DFT results

According to MACE-MPA-0 (machine-learned potential), HfSmSi (space group I4/mmm, no. 139) (at 3 GPa) has a mean atomic volume of 22.3 Å^3/atom. At the PBEsol level, CdTl2GeTe4 (space group I-42m, no. 121) (+1% uniaxial strain along [001]) shows a mean atomic volume of 30.3 Å^3/atom. Measurements on unstrained CdTl2GeTe4 (I-42m) find a volume of 31.08 Å³/atom (175 K, diffraction). At the PBEsol level, wurtzite CdS (space group P63mc) shows a mean atomic volume of 24.8 Å^3/atom. When it is measured, the volume is 25.12 Å³/atom (diffraction). At the SevenNet-l3i5 (machine-learned potential) level, MnHfSr2O6 (space group P4/mmm, no. 123) (at 15 GPa) (remark: not the ground state) shows a mean atomic volume of 12.0 Å^3/atom. According to PBEsol, Hf2SrBaO6 (space group Fm-3m, no. 225) has a mean atomic volume of 14.1 Å^3/atom. At the r²SCAN level, InGa2YN4 (space group P2/m, no. 10) shows a mean atomic volume of 11.5 Å^3/atom. At the PBE level, Pt2FeGe2 (space group Cmcm, no. 63) shows a mean atomic volume of 16.2 Å^3/atom. At the r²SCAN level, Co2FeCrN4 (space group Cm, no. 8) (-1% biaxial strain in the (001) plane) shows a mean atomic volume of 9.5 Å^3/atom. At the PET-MAD-S 1.6 (machine-learned potential) level, CuAl2 (space group P4/mmm, no. 123) shows a mean atomic volume of 15.9 Å^3/atom. Measurements on CuAl2 (I4/mcm) find a volume of 14.96 Å³/atom (diffraction). At the PET-OMAD-S (machine-learned potential) level, Al3Zn2Ni5 (space group P4/mmm, no. 123) (+1% biaxial strain in the (100) plane) shows a mean atomic volume of 11.7 Å^3/atom. At the PBEsol level, AgBSe2 (space group I-42d) (at 1.5 GPa) shows a mean atomic volume of 18.3 Å^3/atom. At the GFN1-xTB (tight binding) level, Sn5Ge11 (space group P3m1, no. 156) (at 3 GPa) shows a mean atomic volume of 25.7 Å^3/atom. At the PET-MAD-S 1.6 (machine-learned potential) level, Sr2HfRuO6 (space group P4/mbm) (-2% biaxial strain in the (001) plane) shows a mean atomic volume of 12.4 Å^3/atom. At the PBE level, rock-salt calcium telluride (space group Fm-3m, no. 225) shows a mean atomic volume of 32.6 Å^3/atom. In the lab, it shows a volume of 31.93 Å³/atom (diffraction). According to rVV10+SOC, cubic perovskite NaGeI3 has a mean atomic volume of 40.9 Å^3/atom. According to r²SCAN, Mo2WZrN4 (space group P2/m, no. 10) has a mean atomic volume of 10.5 Å^3/atom. At the LDA level, body-centered cubic nickel shows a mean atomic volume of 10.1 Å^3/atom. In the lab, Ni (Fm-3m) shows a volume of 10.94 Å³/atom (293 K, diffraction). According to PBEsol, NaPAsI (space group P4mm, no. 99) has a mean atomic volume of 29.0 Å^3/atom. At the r²SCAN+D3(BJ)-ATM level, Zn3CdTe4 (space group P-4m2, no. 115) shows a mean atomic volume of 29.7 Å^3/atom. According to PBEsol, wurtzite SiGe (space group P63mc) (+3% biaxial strain in the (0001) plane) has a mean atomic volume of 22.3 Å^3/atom. According to SevenNet-l3i5 (machine-learned potential), double perovskite Pb2ScSbO6 has a mean atomic volume of 13.7 Å^3/atom. According to r²SCAN, Pb2Ru3Se2 (space group R-3m, no. 166) has a mean atomic volume of 19.8 Å^3/atom. At the r²SCAN level, TaTiCN (space group R3m, no. 160) (at 2 GPa) shows a mean atomic volume of 10.4 Å^3/atom. At the LDA level, orthorhombic molybdenum(VI) oxide shows a mean atomic volume of 11.9 Å^3/atom. Experiment gives it a volume of 12.69 Å³/atom (diffraction). According to PET-OMat-S (machine-learned potential), ZnHg2Pd (space group Pmm2, no. 25) (+1.5% biaxial strain in the (001) plane) has a mean atomic volume of 19.0 Å^3/atom. According to PBEsol, calcium lanthanum sulfide (space group I-42d, no. 122) (-1% biaxial strain in the (001) plane) has a mean atomic volume of 22.1 Å^3/atom. According to PET-OMat-S (machine-learned potential), calcite-type manganese carbonate (+0.5% uniaxial strain along [11-20]) has a mean atomic volume of 10.8 Å^3/atom. In the lab, unstrained MnCO3 (R-3c) shows a volume of 10.32 Å³/atom (diffraction). According to LDA, Si4C3Ge (space group P-43m, no. 215) has a mean atomic volume of 12.3 Å^3/atom. According to SevenNet-0 (machine-learned potential), PbSi3C2Ge2 (space group Pm, no. 6) (+1% uniaxial strain along [001]) has a mean atomic volume of 17.1 Å^3/atom. According to SevenNet-l3i5 (machine-learned potential), SnGe3Te4 (space group Pm, no. 6) has a mean atomic volume of 29.9 Å^3/atom. According to PBEsol, MnTaB4 (space group R3m, no. 160) (-1% biaxial strain in the (0001) plane) has a mean atomic volume of 8.5 Å^3/atom. At the PBE+D3 level, CaSr2F6 (space group Immm, no. 71) (+1.2% biaxial strain in the (001) plane) shows a mean atomic volume of 15.6 Å^3/atom.